With r²SCAN, we obtain for Bi2SbTe3 (P-3m1) (-0.8% biaxial strain parallel to (0001)) a DOS within ~0.2 eV of EF of 0.638 states/eV per atom, a strain energy Es of 0.938 meV/atom and an average in-plane stress (tensile positive) of -0.278 GPa.
With GGA-PBE, we obtain for MnFePt2 (I-4m2) a DOS within ~0.2 eV of EF of 0.647 states/eV per atom, a ⟨vF⟩ of 3.430 10⁵ m/s, a spin polarisation of the electronic states near the Fermi level of 52.49 % and a maximum site-projected spin moment of 3.592 μB.
Calculations on Pb2ZrNbO6 (P4/mmm) (+3% uniaxial strain along [110]) with LAK yield a DOS within ~0.2 eV of EF of 0.343 states/eV per atom.
Calculations on SbNbSe4 (P-6m2) (in the SbNbS4 lattice) with PBE+D3(BJ) yield a DOS within ~0.2 eV of EF of 0.656 states/eV per atom.
Calculations on LiCu2P2 (I4/mmm) with TPSS yield a DOS within ~0.2 eV of EF of 0.188 states/eV per atom.
With GGA-PBEsol, we obtain for Mg2FeVO6 (P4/mmm) a DOS within ~0.2 eV of EF of 0.264 states/eV per atom, a spin polarisation of the electronic states near the Fermi level of -54.84 % and a maximum site-projected spin moment of 2.221 μB.
With r²SCAN, we obtain for V2AlC MAX phase (P63/mmc) (+2.4% axial strain along [11-20] at fixed cross-section) a DOS within ~0.2 eV of EF of 0.565 states/eV per atom, a strain energy Es of 6.958 meV/atom and a stress along the uniaxial loading direction (positive for tension) of 7.695 GPa.
Calculations on AuCuSn2 (Pmma) (+3% uniaxial strain along [010], other dimensions held) with GGA-PBE yield a DOS within ~0.2 eV of EF of 0.376 states/eV per atom, a strain energy Es of 5.280 meV/atom and a stress along the uniaxial loading direction (positive for tension) of 2.612 GPa.
Calculations on KBiNb2O6 (P4/mmm) with GGA-PBE yield a DOS within ~0.2 eV of EF of 0.436 states/eV per atom.
Calculations on In2PSb (P4/mmm) with GGA-PBEsol yield a DOS within ~0.2 eV of EF of 0.572 states/eV per atom and a ⟨vF⟩ of 7.542 10⁵ m/s.
With PW91, we obtain for Al3Ni2 (R-3m) a DOS within ~0.2 eV of EF of 0.629 states/eV per atom.
With GGA-PBEsol, we obtain for FeIr2Ni (P-6m2) (remark: doubtful) a DOS within ~0.2 eV of EF of 1.114 states/eV per atom.
Calculations on ZrTiN2 (R-3m) with r²SCAN yield a DOS within ~0.2 eV of EF of 0.395 states/eV per atom and a ⟨vF⟩ of 6.848 10⁵ m/s.
With WC, we obtain for TaTiO4 (Cmmm) (+1.5% biaxial strain in the (100) plane) a DOS within ~0.2 eV of EF of 0.541 states/eV per atom, a spin polarisation of the electronic states near the Fermi level of 59.77 % and a maximum site-projected spin moment of 0.529 μB.
Calculations on Ge (Ia-3) with GGA-PBE yield a DOS within ~0.2 eV of EF of 0.206 states/eV per atom.
Calculations on RhCo (P-6m2) with WC yield a DOS within ~0.2 eV of EF of 1.059 states/eV per atom, a ⟨vF⟩ of 3.669 10⁵ m/s, a spin polarisation of the electronic states near the Fermi level of -24.64 % and a maximum site-projected spin moment of 2.014 μB.
Calculations on B2 RuAl (Pm-3m) with GGA-PBE yield a DOS within ~0.2 eV of EF of 0.819 states/eV per atom, a ⟨vF⟩ of 5.416 10⁵ m/s, an isotropic shear modulus μ (Hill approximation) of 106.2 GPa, an isotropic Young's modulus in the Voigt–Reuss–Hill (VRH) scheme of 271.4 GPa, a stiffness matrix element C11 of 313.4 GPa and a stiffness matrix element C12 of 148.7 GPa. In experiments on it, the shear modulus is 106 GPa (polycrystal, experimental column of Table 8) and the Young's modulus is 267 GPa (B2).
Calculations on FeCo2NiB4 (Pm) (uniaxial strain ∥ [010]: +1%) with GGA-PBEsol (remark: doubtful) yield a DOS within ~0.2 eV of EF of 0.201 states/eV per atom.
With vdW-DF-C09, we obtain for FeTiO3 (R3c) (on the lattice of MnTiO3) a DOS within ~0.2 eV of EF of 0.756 states/eV per atom and a maximum site-projected spin moment of 3.355 μB. Measurements on unstrained FeTiO3 (R-3) find an ordered moment of 4 μB (for Fe, approximate, neutron diffraction).
With LDA, we obtain for Mn (Fm-3m) a DOS within ~0.2 eV of EF of 1.418 states/eV per atom, a ⟨vF⟩ of 4.285 10⁵ m/s, an isotropic shear modulus μ (Hill approximation) of 147.4 GPa, an isotropic Young's modulus in the Voigt–Reuss–Hill (VRH) scheme of 385.1 GPa, a stiffness matrix element C11 of 458.8 GPa and a stiffness matrix element C12 of 268.1 GPa. When Mn (I-43m) is measured, the Young's modulus is 200 GPa (293 K). When Mn (α, I-43m) is measured, the shear modulus is 79.5 GPa.
Calculations on Ru5Pt3 (P-6m2) (+2% biaxial strain parallel to (0001)) with r²SCAN yield a DOS within ~0.2 eV of EF of 1.133 states/eV per atom and an average in-plane stress (tensile positive) of 9.817 GPa.
With r²SCAN, we obtain for Ag2AuBi (F-43m) a DOS within ~0.2 eV of EF of 0.474 states/eV per atom and a ⟨vF⟩ of 6.518 10⁵ m/s.
Calculations on Sn3C2 (R3m) with rev-vdW-DF2 yield a DOS within ~0.2 eV of EF of 0.197 states/eV per atom.
With GGA-PBEsol, we obtain for RhIrO4 (Cmmm) (at 4 GPa) a DOS within ~0.2 eV of EF of 0.494 states/eV per atom.
Calculations on PbSnO2Se (P4/mmm) with r²SCAN+rVV10 yield a DOS within ~0.2 eV of EF of 0.048 states/eV per atom.
With GGA-PBE, we obtain for η2-AlCu (+0.8% biaxial strain parallel to (100)) a DOS within ~0.2 eV of EF of 0.218 states/eV per atom, a strain energy Es of 1.424 meV/atom and an average in-plane stress (tensile positive) of 1.757 GPa.
Calculations on rock-salt YSe (Fm-3m) (-2.4% biaxial strain parallel to (001)) with WC yield a DOS within ~0.2 eV of EF of 0.484 states/eV per atom and a ⟨vF⟩ of 8.417 10⁵ m/s.
Calculations on LaRhSi3 (I4mm) with GGA-PBE yield a DOS within ~0.2 eV of EF of 0.356 states/eV per atom.
Calculations on TaC (P63/mmc) with GGA-PBEsol yield a DOS within ~0.2 eV of EF of 0.416 states/eV per atom and a ⟨vF⟩ of 6.411 10⁵ m/s.
Calculations on AgNi2Al (F-43m) with LDA yield a DOS within ~0.2 eV of EF of 0.559 states/eV per atom and a ⟨vF⟩ of 5.769 10⁵ m/s.
With revPBE, we obtain for InAl2 (I4/mmm) (at 4 GPa) (remark: doubtful) a DOS within ~0.2 eV of EF of 0.395 states/eV per atom.
With GGA-PBEsol, we obtain for CrIr3 (Pm-3m) a DOS within ~0.2 eV of EF of 0.715 states/eV per atom, a ⟨vF⟩ of 5.636 10⁵ m/s, a spin polarisation of the electronic states near the Fermi level of 40.85 % and a maximum site-projected spin moment of 1.636 μB.